crystal & symmetry & case & expt. & method & remark & result \\
\hline
RbCuHgSe2 & P2/c & - & - & r2SCAN+rVV10 & - & field gradient Vzz (Hg) -20.2 ×10²¹ V/m²; field gradient's asymmetry (Hg) 0.52; quadrupole coupling size (Hg) 189 MHz; highest NQR line (Hg) 98.7 MHz \\
FeV2O4 & Fd-3m & - & ordered moment = 0.85 μB (spinel, for V) & r2SCAN0 & - & spin moment of Fe 3.37 μB; spin moment of V 1.55 μB \\
tetragonal AgAlS2 (101) on a tetragonal ZnSiAs2 (101) substrate & - & - & - & r2SCAN+rVV10 & this method missed its lab check & conduction offset (film less substrate) 0.43 eV \\
FrIrO3 & P63/mmc & 193Ir Mössbauer resonance & - & DFT (r2SCAN) & - & quadrupole splitting (Ir) 0.64 mm/s; field gradient Vzz (Ir) 4.15 ×10²¹ V/m²; field gradient's asymmetry (Ir) 0.00 \\